First-principles data

- molybdenum(VI) sulfide (MoS3) (P63): PBEsol (remark: without LO-TO splitting) highest Γ-point phonon frequency 482 cm^-1
- Hg2Cd3S2Te3 (Imm2), on the lattice of Hg2Zn3S2Te3: PBEsol (remark: without LO-TO splitting) highest Γ-point phonon frequency 308 cm^-1
- GaSbSSe3 (P1): PBEsol (remark: without LO-TO splitting) highest Γ-point phonon frequency 338 cm^-1
- BiTeF (P3m1), uniaxially strained by +0.8% along [11-20]: LDA (remark: doubtful: it relaxed to a cell whose proportions differ from the given one's by over 8%; without LO-TO splitting) highest Γ-point phonon frequency 192 cm^-1
- Pt9Al2Sn (P-3m1): HSE06 (remark: without LO-TO splitting) highest Γ-point phonon frequency 232 cm^-1
- Ni2Pt2Cr (C2/m): PBEsol (remark: not the ground state; without LO-TO splitting) highest Γ-point phonon frequency 248 cm^-1
- cobalt sulfoantimonide (CoSbS) (P213): PBEsol (remark: without LO-TO splitting) highest Γ-point phonon frequency 350 cm^-1
- Cu4BaSb2 (Cmmm): PBEsol (remark: without LO-TO splitting) highest Γ-point phonon frequency 227 cm^-1
- Li2ZnAsS4 (I-42m): PBEsol (remark: without LO-TO splitting) highest Γ-point phonon frequency 384 cm^-1
- GaNi2Y2 (Immm), -0.75% (001) biaxial strain: HSE06 (remark: without LO-TO splitting) highest Γ-point phonon frequency 210 cm^-1
- NbSiP (P4/nmm), under +1.5% shear between [001] and [110]: HSE06 (remark: without LO-TO splitting) highest Γ-point phonon frequency 475 cm^-1
- Au2Ba5O8 (I4/mmm): MACE-MPA-0 (machine-learned potential) (remark: without LO-TO splitting) highest Γ-point phonon frequency 509 cm^-1
- Ba2HgGe (Fm-3m): PET-OMAD-S (machine-learned potential) (remark: without LO-TO splitting) highest Γ-point phonon frequency 92 cm^-1
- SnCd2S2Se (P3m1), constrained to the Pb2SnS2Se lattice: PBEsol (remark: doubtful: a control may not isolate what it is meant to, or may not be quite as described; without LO-TO splitting) highest Γ-point phonon frequency 218 cm^-1
- InTi3N (Pm-3m): PBEsol (remark: without LO-TO splitting) highest Γ-point phonon frequency 602 cm^-1
- AgRu2Mg3 (P4/mmm): SevenNet-l3i5 (machine-learned potential) (remark: without LO-TO splitting) highest Γ-point phonon frequency 291 cm^-1
- Ni3S (Cmcm): HSE06 (remark: doubtful: it relaxed to a cell whose proportions differ from the given one's by over 8%; without LO-TO splitting) highest Γ-point phonon frequency 432 cm^-1
- Ba4SiGeO8 (Pmn21), pressurized to 4 GPa: HSE06 (remark: without LO-TO splitting) highest Γ-point phonon frequency 939 cm^-1
- NiBi2 (C2/m), +2.4% uniaxial strain along [001], other dimensions held: PBEsol (remark: without LO-TO splitting) highest Γ-point phonon frequency 215 cm^-1
- OsSrRb2O6 (Fm-3m): r2SCAN+D3(BJ) (remark: without LO-TO splitting) highest Γ-point phonon frequency 856 cm^-1
- SmCu2Ge2 (I4/mmm): MACE-MPA-0 (machine-learned potential) (remark: not the ground state; without LO-TO splitting) highest Γ-point phonon frequency 230 cm^-1
- rhombohedral tungsten(IV) sulfide: vdW-DF-cx (remark: without LO-TO splitting) highest Γ-point phonon frequency 431 cm^-1; vs expt.: WS2 (P63/mmc): highest zone-centre phonon = 438.3 cm⁻¹ (powder, 300 K, infrared reflectance)
- GeSi6C (R3m), pressurized to 10 GPa: PBEsol (remark: without LO-TO splitting) highest Γ-point phonon frequency 781 cm^-1
- MgCs2H4 (I4/mmm): PBEsol (remark: without LO-TO splitting) highest Γ-point phonon frequency 1028 cm^-1
- ScKFr2I6 (Fm-3m): PBEsol (remark: without LO-TO splitting) highest Γ-point phonon frequency 211 cm^-1
- Ti2BaP2 (I4/mmm): HSE06 (remark: without LO-TO splitting) highest Γ-point phonon frequency 382 cm^-1
- Ba3HfTiSnO9 (P3m1): PBEsol (remark: without LO-TO splitting) highest Γ-point phonon frequency 779 cm^-1
- In2GaAl2As5 (I-4m2): PBEsol (remark: without LO-TO splitting) highest Γ-point phonon frequency 364 cm^-1
- ordered GaP0.75As0.25 (R-3m): MACE-MPA-0 (machine-learned potential) (remark: without LO-TO splitting) highest Γ-point phonon frequency 213 cm^-1
- ZnCd2Te3 (P3m1), -0.5% (0001) biaxial strain: SevenNet-0 (machine-learned potential) (remark: without LO-TO splitting) highest Γ-point phonon frequency 158 cm^-1
- Al3RhLa3Ge2 (P-62m): PBEsol (remark: without LO-TO splitting) highest Γ-point phonon frequency 311 cm^-1
- tripotassium orthovanadate (K3VO4) (I-42m), +1% (001) biaxial strain: PBEsol (remark: without LO-TO splitting) highest Γ-point phonon frequency 813 cm^-1